{"formula": "calcium zirconium titanium oxide CaZrTi2O7", "sg": "C2", "xc": "r2SCAN", "bulk modulus K [GPa]": 122}
{"formula": "La2AsP", "sg": "R-3m", "xc": "r2SCAN+rVV10", "bulk modulus K [GPa]": 75}
{"formula": "La3Ni2P2N3", "sg": "I4/mmm", "xc": "r2SCAN", "bulk modulus K [GPa]": 152}
{"formula": "LiGdPtSn intermetallic", "sg": "F-43m", "xc": "r2SCAN", "bulk modulus K [GPa]": 100}
{"formula": "Zr2Ni2P3", "sg": "C2/m", "xc": "r2SCAN", "bulk modulus K [GPa]": 161}
{"formula": "BaAs2Se4", "sg": "Cc", "xc": "r2SCAN+rVV10", "bulk modulus K [GPa]": 24}
{"formula": "C3H8CaNO7P", "sg": "P2_1", "xc": "r2SCAN+rVV10", "bulk modulus K [GPa]": 38}
{"formula": "In3CrF6", "sg": "R-3", "xc": "r2SCAN+U", "bulk modulus K [GPa]": 25}
{"formula": "LiBa4CuO4(CO3)2", "sg": "I-42m", "xc": "r2SCAN", "bulk modulus K [GPa]": 77}
{"formula": "Fe2Mo3O12", "sg": "P-1", "xc": "r2SCAN+U", "bulk modulus K [GPa]": 51}
{"formula": "silver chromium fluoride AgCrF6", "sg": "P-1", "xc": "r2SCAN+U+rVV10", "bulk modulus K [GPa]": 40}
{"formula": "bismuth manganese ruthenium oxide Bi2MnRuO8", "sg": "Cmmm", "xc": "r2SCAN+U", "bulk modulus K [GPa]": 159}
{"formula": "Fe3OF5", "sg": "Pmn2_1", "xc": "r2SCAN+U", "bulk modulus K [GPa]": 124}
{"formula": "CoNiZn4 intermetallic", "sg": "Cmmm", "xc": "r2SCAN", "bulk modulus K [GPa]": 92}
{"formula": "ScNb2Ni9 intermetallic", "sg": "P4/mmm", "xc": "r2SCAN", "bulk modulus K [GPa]": 201}
{"formula": "BaTe2O6", "sg": "Cmcm", "xc": "r2SCAN", "bulk modulus K [GPa]": 87, "experiment": "bulk modulus 88 GPa (synchrotron X-ray diffraction in a diamond-anvil cell)"}